Calculated properties

crystal & symmetry & case & method & remark & result & experimental value \\
\hline
HfCoNiSi2 & I-4m2 & +3.6% biaxial strain in the (110) plane, other dimensions held & RPBE & - & computed VBM–CBM gap 0.00 eV & - \\
hexagonal Ge3Si3N8 & P-6, No. 174 & - & DFT (PBE) & doubtful: it includes the strain energy of another functional's geometry & E_f -0.55 eV per atom & - \\
monoclinic Ga3AlPSb3 & Cm, No. 8 & under +3.6% shear between [100] and [010] & DFT (PBE) & - & nearest-neighbor distance averaged over all atoms 2.537 Å; shortest Al–neighbor distance in the first coordination shell 2.416 Å; maximum distance from Al to its first-shell neighbors 2.704 Å & - \\
tetragonal CrMn3Zn4 & P4/mmm, No. 123 & - & DFT (PBE) & not the ground state; doubtful & N(E) within ~0.2 eV of EF 0.469 states/eV per atom; near-EF spin polarization -27.63 % & - \\
tetragonal KIn2CSb & P4mm, No. 99 & +1.5% (001) biaxial strain & DFT (PBE) & doubtful & N(E) within ~0.2 eV of EF 0.343 states/eV per atom; E_strained − E_unstrained 3.044 meV atom⁻¹ & - \\
tetragonal YSc2AlN4 & I4/mmm, No. 139 & - & PET-OMat-S (machine-learned potential) & - & bulk modulus 185 GPa & - \\
famatinite Cu3SbS4 & I-42m & +3% biaxial strain in the (100) plane & DFT-LDA & - & atomic volume 19.0 Å³ per atom & unstrained Cu3SbS4 (I-42m): volume = 19.55 Å³/atom (diffraction) \\
orthorhombic BaSrHf2O6 & Amm2, No. 38 & - & RPBE & doubtful & E_f -3.37 eV per atom & - \\